Computed values

crystal & space group & theory & remark & result & experiment \\
\hline
RbFeN & P4/nmm & r2SCAN+rVV10 & - & maximum local magnetic moment 2.71 μB; saturation magnetization 0.00 T; abs((N_↑ − N_↓)/(N_↑ + N_↓)) at E$_F$ 0.0 %; magnetic energy difference ΔE = E$_{other}$ − E$_{FM}$ (lowest-energy other order) -340 meV per magnetic atom & - \\
lead iron tantalate & Amm2 & r2SCAN+U & - & maximum local magnetic moment 3.91 μB; saturation magnetization 0.00 T; magnetic energy difference ΔE = E$_{other}$ − E$_{FM}$ (lowest-energy other order) -178 meV per magnetic atom & Pb2FeTaO6 (alloy, R3m): ordered moment 3.08 μB (for Fe, 10 K, neutron powder diffraction) \\
IrGaO$_4$ & Cmmm & r2SCAN & - & maximum local magnetic moment 0.70 μB; saturation magnetization 0.00 T; abs((N_↑ − N_↓)/(N_↑ + N_↓)) at E$_F$ 0.0 %; magnetic energy difference ΔE = E$_{other}$ − E$_{FM}$ (lowest-energy other order) -69 meV per magnetic atom & - \\
Na3Fe5Mo2O10 & P-1 & r2SCAN+U & - & maximum local magnetic moment 3.97 μB; saturation magnetization 0.00 T; magnetic energy difference ΔE = E$_{other}$ − E$_{FM}$ (lowest-energy other order) -27 meV per magnetic atom & - \\
FeCoBa$_2$O$_6$ & I4/mmm & r2SCAN+U & - & maximum local magnetic moment 3.36 μB; saturation magnetization 0.68 T; abs((N_↑ − N_↓)/(N_↑ + N_↓)) at E$_F$ 54 %; magnetic energy difference ΔE = E$_{other}$ − E$_{FM}$ (lowest-energy other order) 47.3 meV per magnetic atom & - \\
RuCoMgSb & F-43m & r2SCAN & - & maximum local magnetic moment 1.15 μB; saturation magnetization 0.00 T; abs((N_↑ − N_↓)/(N_↑ + N_↓)) at E$_F$ 0.0 %; magnetic energy difference ΔE = E$_{other}$ − E$_{FM}$ (lowest-energy other order) -74 meV per magnetic atom & - \\
Cr$_2$O$_3$F & Cc & r2SCAN+U+rVV10 & - & maximum local magnetic moment 2.13 μB; saturation magnetization 0.98 T; abs((N_↑ − N_↓)/(N_↑ + N_↓)) at E$_F$ 100 %; magnetic energy difference ΔE = E$_{other}$ − E$_{FM}$ (lowest-energy other order) 50.7 meV per magnetic atom & - \\
NpAsSe & P21/m & r2SCAN & - & maximum local magnetic moment 3.68 μB; saturation magnetization 0.00 T; abs((N_↑ − N_↓)/(N_↑ + N_↓)) at E$_F$ 0.0 % & - \\
CrRb$_2$F$_4$ & P2$_1$/c & r2SCAN+U+rVV10 & the magnetic order is undecided & maximum local magnetic moment 3.03 μB; saturation magnetization 0.36 T; magnetic energy difference ΔE = E$_{other}$ − E$_{FM}$ (lowest-energy other order) 0.0 meV per magnetic atom & - \\
CrLi$_2$O$_3$ & P2/c & r2SCAN+U & - & maximum local magnetic moment 1.55 μB; saturation magnetization 0.00 T; magnetic energy difference ΔE = E$_{other}$ − E$_{FM}$ (lowest-energy other order) -35.6 meV per magnetic atom & - \\
double perovskite IrFeSr$_2$O$_6$ & C2/m & HSE06 & - & maximum local magnetic moment 3.97 μB; saturation magnetization 0.00 T & - \\
Cr$_2$Na$_2$SiO$_6$ & C2 & PBE & - & maximum local magnetic moment 2.29 μB; saturation magnetization 0.00 T; magnetic energy difference ΔE = E$_{other}$ − E$_{FM}$ (lowest-energy other order) -134 meV per magnetic atom & - \\
FeMn$_3$CsAs$_3$ & Pmm2 & r2SCAN+rVV10 & the magnetic order is undecided & maximum local magnetic moment 3.91 μB; saturation magnetization 0.00 T; abs((N_↑ − N_↓)/(N_↑ + N_↓)) at E$_F$ 0.0 %; magnetic energy difference ΔE = E$_{other}$ − E$_{FM}$ (lowest-energy other order) -310 meV per magnetic atom & - \\
Co$_3$MnNdB & P6/mmm & r2SCAN & 4f moments left out & maximum local magnetic moment 3.49 μB; saturation magnetization 0.00 T; abs((N_↑ − N_↓)/(N_↑ + N_↓)) at E$_F$ 0.0 %; magnetic energy difference ΔE = E$_{other}$ − E$_{FM}$ (lowest-energy other order) -14 meV per magnetic atom & - \\
V$_3$CoO$_6$ & R3 & r2SCAN+rVV10 & - & maximum local magnetic moment 2.44 μB; saturation magnetization 0.24 T; abs((N_↑ − N_↓)/(N_↑ + N_↓)) at E$_F$ 100 %; magnetic energy difference ΔE = E$_{other}$ − E$_{FM}$ (lowest-energy other order) -93.6 meV per magnetic atom & - \\
CuMn$_4$Ge$_3$O & P6$_3$22 & r2SCAN & - & maximum local magnetic moment 3.67 μB; saturation magnetization 0.80 T; abs((N_↑ − N_↓)/(N_↑ + N_↓)) at E$_F$ 4 %; magnetic energy difference ΔE = E$_{other}$ − E$_{FM}$ (lowest-energy other order) -40.4 meV per magnetic atom & - \\
EuSrP$_2$O$_6$ & P3m1 & r2SCAN & the magnetic order is undecided & maximum local magnetic moment 6.82 μB; saturation magnetization 0.58 T; magnetic energy difference ΔE = E$_{other}$ − E$_{FM}$ (lowest-energy other order) 0.0 meV per magnetic atom & - \\
FeNi$_2$LiO$_4$ & P2/c & HSE06 & - & maximum local magnetic moment 4.00 μB; saturation magnetization 0.81 T; magnetic energy difference ΔE = E$_{other}$ − E$_{FM}$ (lowest-energy other order) -83 meV per magnetic atom & - \\
VTiBr$_2$Cl$_2$ & P2/c & r2SCAN+rVV10 & - & maximum local magnetic moment 2.36 μB; saturation magnetization 0.00 T; magnetic energy difference ΔE = E$_{other}$ − E$_{FM}$ (lowest-energy other order) -160 meV per magnetic atom & - \\
HgNa$_2$F$_6$ & P-31m & r2SCAN & - & maximum local magnetic moment 0.60 μB; saturation magnetization 0.00 T; magnetic energy difference ΔE = E$_{other}$ − E$_{FM}$ (lowest-energy other order) -5 meV per magnetic atom & - \\
Fe2VGa & Fm-3m & r2SCAN & - & maximum local magnetic moment 2.19 μB; saturation magnetization 0.00 T; abs((N_↑ − N_↓)/(N_↑ + N_↓)) at E$_F$ 0.0 %; magnetic energy difference ΔE = E$_{other}$ − E$_{FM}$ (lowest-energy other order) -70 meV per magnetic atom & - \\
barium manganese carbonate & R-3 & r2SCAN+U & - & maximum local magnetic moment 4.27 μB; saturation magnetization 0.00 T; magnetic energy difference ΔE = E$_{other}$ − E$_{FM}$ (lowest-energy other order) -8 meV per magnetic atom & - \\
OsRb$_2$F$_6$ & P-3m1 & r2SCAN+rVV10 & - & maximum local magnetic moment 0.99 μB; saturation magnetization 0.00 T; magnetic energy difference ΔE = E$_{other}$ − E$_{FM}$ (lowest-energy other order) -1 meV per magnetic atom & - \\
GdIr4Zn & Cmmm & r2SCAN & - & maximum local magnetic moment 7.02 μB; saturation magnetization 0.74 T; abs((N_↑ − N_↓)/(N_↑ + N_↓)) at E$_F$ 18 %; magnetic energy difference ΔE = E$_{other}$ − E$_{FM}$ (lowest-energy other order) 2 meV per magnetic atom & - \\
WVSr$_2$O$_6$ & I4/m & r2SCAN+rVV10 & - & maximum local magnetic moment 1.69 μB; saturation magnetization 0.00 T; abs((N_↑ − N_↓)/(N_↑ + N_↓)) at E$_F$ 0.0 %; magnetic energy difference ΔE = E$_{other}$ − E$_{FM}$ (lowest-energy other order) -181 meV per magnetic atom & - \\
Co$_5$Y & Imma & r2SCAN & - & maximum local magnetic moment 1.86 μB; saturation magnetization 1.11 T; abs((N_↑ − N_↓)/(N_↑ + N_↓)) at E$_F$ 61 %; magnetic energy difference ΔE = E$_{other}$ − E$_{FM}$ (lowest-energy other order) 84 meV per magnetic atom & Co5Y (CaCu5 type, P6/mmm): ordered moment 1.72 μB (for Co, 3g site, neutron diffraction), saturation magnetisation 1.06 T (298 K, spontaneous polarisation Js) \\
Fe$_2$F$_5$ & C2 & r2SCAN+U & - & maximum local magnetic moment 4.05 μB; saturation magnetization 0.64 T; magnetic energy difference ΔE = E$_{other}$ − E$_{FM}$ (lowest-energy other order) -28 meV per magnetic atom & - \\
MnLaK$_8$ & C2/m & r2SCAN & - & maximum local magnetic moment 3.66 μB; saturation magnetization 0.00 T; abs((N_↑ − N_↓)/(N_↑ + N_↓)) at E$_F$ 0.0 %; magnetic energy difference ΔE = E$_{other}$ − E$_{FM}$ (lowest-energy other order) -6 meV per magnetic atom & - \\
β-MnO2 & P42/mnm & PBE+U & - & maximum local magnetic moment 2.62 μB; saturation magnetization 0.00 T; magnetic energy difference ΔE = E$_{other}$ − E$_{FM}$ (lowest-energy other order) -11 meV per magnetic atom & ordered moment 2.34 μB (for Mn) \\
half-Heusler RuTiSb & F-43m & r2SCAN & - & maximum local magnetic moment 0.54 μB; saturation magnetization 0.17 T; abs((N_↑ − N_↓)/(N_↑ + N_↓)) at E$_F$ 47 %; magnetic energy difference ΔE = E$_{other}$ − E$_{FM}$ (lowest-energy other order) 16 meV per magnetic atom & - \\
CoAgF$_3$ & P-1 & r2SCAN+U & the magnetic order is undecided & maximum local magnetic moment 2.64 μB; saturation magnetization 0.00 T; magnetic energy difference ΔE = E$_{other}$ − E$_{FM}$ (lowest-energy other order) 0.0 meV per magnetic atom & - \\
Cu$_2$Li$_3$SbO$_6$ & C2/m & r2SCAN & - & maximum local magnetic moment 0.66 μB; saturation magnetization 0.00 T; magnetic energy difference ΔE = E$_{other}$ − E$_{FM}$ (lowest-energy other order) -2 meV per magnetic atom & - \\